Ca4PrO(BO3)3 in Cm was studied in LDA, where its lattice constant a equals 8.020 Å, its lattice constant b equals 15.725 Å, its lattice constant c equals 3.554 Å and its cell angle β equals 101.26 degrees. In experiments on it, a = 8.135, b = 16.067, c = 3.602 Å (295 K, powder XRD, on the paper's own axes).
antifluorite Rb2O in Fm-3m was studied in HSEsol, where its lattice constant a equals 6.648 Å. In the lab, it shows a = 6.74 Å (diffraction).
Within optB88-vdW, ferroelectric sodium nitrite is found to have a lattice constant a of 3.491 Å, a lattice constant b of 5.425 Å and a lattice constant c of 5.526 Å. Experiment gives it a = 3.518, b = 5.382, c = 5.535 Å (120 K, on the paper's own axes).
Sr2CdGe2OS6 in P-421m was studied in r2SCANh, where its lattice constant a equals 9.650 Å and its lattice constant c equals 6.238 Å. In the lab, it shows a = 9.573 Å (tetragonal).
La4FeSb2Se10 in Pbcm was studied in PBE+U, where its lattice constant a equals 15.720 Å, its lattice constant b equals 8.010 Å and its lattice constant c equals 13.992 Å. Measurements on it find a = 15.596, b = 7.869, c = 13.96 Å (293 K, diffraction, on the paper's own axes).
Pd2ZrIn in Fm-3m was studied in BEEF-vdW, where its lattice constant a equals 6.664 Å. Experimentally, it has a = 6.569 Å (polycrystal, 295 K, powder X-ray diffraction).
Within HSE06, demicheleite-(I) (bismuth sulfide iodide) is found to have a lattice constant a of 8.846 Å, a lattice constant b of 4.177 Å and a lattice constant c of 10.755 Å. When BiSI (Pnma) is measured, a = 8.46, b = 4.14, c = 10.15 Å (diffraction, on the paper's own axes).
Within r2SCAN+D4, CoSn-type PbRh is found to have a lattice constant a of 5.686 Å and a lattice constant c of 4.443 Å. Experimentally, it has a = 5.678, c = 4.428 Å (diffraction).
AsCNb2 MAX phase was studied in optB86b-vdW, where its lattice constant a equals 3.325 Å and its lattice constant c equals 11.928 Å. Experiment gives AsCNb2 (P63/mmc) a = 3.31, c = 11.9 Å (MAX phase).
Within HSE06, trirutile-type magnesium tantalate is found to have a lattice constant a of 4.723 Å and a lattice constant c of 9.185 Å. Experimentally, it has a = 4.71, c = 9.2 Å (tetragonal, FeTa2O6 type).
Ba2BiInSe5 in Cmc2_1, No. 36 was studied in SCAN, where its lattice constant a equals 4.338 Å, its lattice constant b equals 19.297 Å and its lattice constant c equals 13.287 Å. In experiments on it, a = 4.328, b = 19.117, c = 13.181 Å (293 K, diffraction, on the paper's own axes).
Within PBE0, Ba2SmInSe5 in Cmc21 is found to have a lattice constant a of 4.307 Å, a lattice constant b of 19.123 Å and a lattice constant c of 13.436 Å. In the lab, Ba2SmInSe5 (Cmc21) shows a = 4.287, b = 18.805, c = 13.25 Å (153 K, diffraction, on the paper's own axes).
Within PBE, Ga2GeS6Sn in Fdd2, No. 43 is found to have a lattice constant a of 7.318 Å, a lattice constant b of 45.897 Å and a lattice constant c of 12.091 Å. As measured, it has a = 7.229, b = 45.366, c = 11.607 Å (298 K, diffraction, on the paper's own axes).
rock-salt barium selenide was studied in revPBE+D3, where its lattice constant a equals 6.573 Å. As measured, BaSe (Fm-3m) has a = 6.62 Å (rock-salt).
Within r2SCAN+rVV10, cubic Laves phase LuAl2 in Fd-3m is found to have a lattice constant a of 7.685 Å. Experiment gives it a = 7.742 Å (powder XRD).
Within optB86b-vdW, NaSb in P2_1/c, No. 14 is found to have a lattice constant a of 6.736 Å, a lattice constant b of 6.339 Å, a lattice constant c of 12.395 Å and a cell angle β of 117.03 degrees. When it is measured, a = 6.8, b = 6.34, c = 12.48 Å (experimental cell quoted from Crystal Structures 1, on the paper's own axes).